Simulation summary

According to r2SCAN, K4HfSb2F14 [#2] has an absolute value of eQV_zz/h at the antimony nucleus of 445 MHz and a highest NQR transition frequency for Sb of 130 MHz.

According to r2SCAN, KSrIrH6 [#216] has a ⟨V_Bader⟩(K) of 18.5 Å^3, a ⟨V_Bader⟩(Sr) of 19.7 Å^3, a ⟨V_Bader⟩(Ir) of 19.5 Å^3 and a ⟨V_Bader⟩(H) of 9.7 Å^3.

At the r2SCAN level, NiPd2 [#139] shows a bulk modulus of 188 GPa.

According to r2SCAN, HfNiPdPt [#47] has a platinum 5d occupation number per atom of 8.9 and a barycentre of the filled part of the Pt 5d band referenced to the Fermi energy of -4.66 eV.

At the r2SCAN level, YbAlB4 [Pbam] shows a V/N of 10 A^3/atom. Experimentally, it has a volume of 9.93 Å³/atom (298 K, diffraction).

According to r2SCAN, Y2ZnGa [P4/mmm] has a gallium 4p occupation number per atom of 2.4 and a barycentre of the filled part of the Ga 4p band referenced to the Fermi energy of -1.89 eV.

According to r2SCAN, MnFe3Al2 [Cmmm] has an absolute value of eQV_zz/h at the aluminum nucleus of 3.33 MHz and a highest NQR transition frequency for Al of 0.998 MHz.

At the r²SCAN+rVV10 level, BaRhPtBi2 [#11] shows an interband ε2 at 0.5 eV of 42, an interband ε2 at 0.75 eV of 42, an interband ε2 at 1 eV of 37, an interband ε2 at 1.25 eV of 27, an interband ε2 at 1.5 eV of 20 and an interband ε2 at 2 eV of 12.